S2 Sc1 Tl1(11-20) surface (space group P6$_{3}$/mmc), film thickness 9.5 Å by hybrid DFT (HSE06) => calculated band gap E$_{g}$ 2.3 eV; vs measured: bulk S2 Sc1 Tl1 (P63/mmc): band gap 1.51 eV (optical)